Computed values

formula, symmetry, case, lab value, theory, remark, result
wurtzite AlSb, P63mc, "(11-20) surface, 10.9 Å film", AlSb (phase not stated): ionisation energy = 5.22 eV (photothreshold), HSE06@PBE, -, ionization potential 5.28 eV
SbSI, Pnma, "Cl substituting for S, 1 in 8", -, PBE+D3(BJ), -, substitution energy 0.50 eV
W3MoTe8, P-6m2, "As substituting for Te (site 1 of 4), 12.5% As", -, GGA-PBEsol, "doubtful: the cells may differ in a second way, such as a distortion that only some of them made, so their differences needn't come from the stated change", net spin moment of the cell 0.000 μB; largest spin moment on one atom 0.000 μB
FeSi-type RuSi, P213, "(001)-oriented surface, 7.1-Å-thick slab", -, GGA-PBE, -, work function 4.68 eV
AlNb2C MAX phase, -, "substitutional zinc impurity at the aluminum site (Zn_Al), 1 out of 8", -, r²SCAN, -, lattice constant a 3.104 Å; lattice constant c 13.93 Å; mean distance from the doped site to its 12 nearest neighbours 2.984 Å; change in volume per atom -0.006 %
AlGaInN3, P3m1, "neutral indium vacancy (V_In) (site 2 of 2), 36 atoms per supercell", -, GGA-PBEsol, "doubtful: the moment doesn't fit the electron count, so bands are partly filled on this k-mesh", net spin moment of the cell 2.745 μB; largest spin moment on one atom 0.488 μB
CaC2, Cmcm, "(001) surface, 4.8 Å film", -, DFT-LDA, -, surface energy 2.15 J/m²
Ge3Si, P3m1, -, -, HSE, -, computed widest gap near the Fermi level 0.659 eV; computed gap between filled and empty levels 0.659 eV
ferroelectric TaLiO3, -, "substitutional zirconium impurity at the tantalum site (Zr_Ta), 1 out of 8", "undoped TaLiO3 (R3c): band gap = 4.53 eV (powder, diffuse reflectance)", GGA-PBE, -, computed widest gap near the Fermi level 3.724 eV; computed gap between filled and empty levels 0.000 eV
Nb2TaC3, Immm, -, -, GGA-PBE, -, density of states within about 0.2 eV of the Fermi level 0.339 states/eV per atom
ZrNbCN, P3m1, -, -, GGA-PBEsol, without LO-TO splitting, highest zone-center phonon frequency 710 cm⁻¹
AlNi2Ti, Fm-3m, "neutral nickel vacancy (V_Ni), 32 atoms per supercell, pure elements as reference", -, WC, doubtful: it includes the strain energy of another functional's geometry, formation energy 1.37 eV
vacancy-ordered double perovskite SnCs2Cl6, -, "(110)-oriented surface, 11.0-Å-thick slab", -, GGA-PBEsol, -, ionization potential 7.13 eV
Mg5S3Te2, I-4m2, "(100)-oriented surface, 8.6-Å-thick slab", -, GGA-PBE, -, surface energy 0.40 J/m²
SnSi2, P3m1, "(11-20)-oriented surface, 6.2 Å slab, dangling bonds saturated with H", -, GGA-PBE, -, ionization potential 4.81 eV
antifluorite Mg2Ge, Fm-3m, "In substituting for Ge, 1 in 8", -, RPBE, doubtful, net spin moment of the cell 0.359 μB; largest spin moment on one atom 0.055 μB
BC8 Si, -, "neutral hydrogen at an interstitial site (H_i), 32 atoms per supercell, pure elements as reference", -, PET-MAD-S 1.6 (machine-learned potential), -, formation energy 0.70 eV
Al2MgS4, Fd-3m, -, "Al2MgS4 (Pnma): optical gap = 4.33 eV (at 13 K, by optical absorption, on a single crystal)", HSEsol, -, computed widest gap near the Fermi level 3.395 eV; computed gap between filled and empty levels 3.395 eV
Si2CGe, P3m1, "neutral silicon-on-germanium antisite defect (Si_Ge) (site 1 of 2), 32 atoms per supercell", -, MS2, -, density of states within about 0.4 eV of the Fermi level 0.138 states/eV per atom
AgBa2Sb, Fm-3m, "substitutional silicon impurity at the antimony site (Si_Sb), 1 out of 8", -, GGA-PBEsol, -, lattice constant a 8.172 Å; mean distance from the doped site to its 8 nearest neighbours 3.461 Å; change in volume per atom -1.339 %
YLu, R-3m, "(10-10)-oriented surface, 4.0-Å-thick slab", -, GGA-PBE, -, computed band gap 0.00 eV
AlNi, R-3m, "substitutional mercury impurity at the aluminum site (Hg_Al), 1 out of 16", -, GGA-PBEsol, -, lattice constant a 2.716 Å; lattice constant c 11.65 Å; mean distance from the doped site to its 12 nearest neighbours 2.671 Å; change in volume per atom 1.678 %
AgEuAs, P63/mmc, -, -, SCAN, -, largest spin moment on one atom 6.639 μB
Ga3In2P5, Cm, "(010)-oriented surface, 6.0-Å-thick slab", -, HSE06@PBE, -, electron affinity 4.51 eV
GaIn5As6, Cm, -, -, GGA-PBE, -, lowest optical phonon at the zone centre (negative if imaginary) 43.66 cm⁻¹
Ag6InLiO4, R-3m, -, -, MACE-MPA-0 (machine-learned potential), -, bulk modulus 50 GPa
alpha-Si3N4, P31c, "neutral N vacancy (site 2 of 4), 28-atom cell", "undoped Si3N4 (P31c): optical gap = 5.6 eV (powder, diffuse reflectance edge)", HSE, -, computed widest gap near the Fermi level 3.097 eV; computed gap between filled and empty levels 0.000 eV; net spin moment of the cell 1 μB; largest spin moment on one atom 0.110 μB
MoW4, Fmmm, "(010)-oriented surface, 6.8-Å-thick slab", -, GGA-PBE, -, surface energy 3.24 J/m²
Nb4C3N, P-6m2, "substitutional tungsten impurity at the niobium site (W_Nb) (next to 6 C), x_W = 25%", -, GGA-PBE, -, density of states within about 0.4 eV of the Fermi level 0.533 states/eV per atom
sinoite (Si2N2O), -, "substitutional bismuth impurity at the silicon site (Bi_Si), x_Bi = 25%", -, GGA-PBE, -, computed widest gap near the Fermi level 2.921 eV; computed gap between filled and empty levels 0.071 eV
Ti2WGe6, C222, -, -, DFT-LDA, doubtful: it includes the strain energy of another functional's geometry, formation energy -0.37 eV per atom
IrRh2Co, Pmm2, -, -, GGA-PBE, -, net magnetic moment 0.71 μB per atom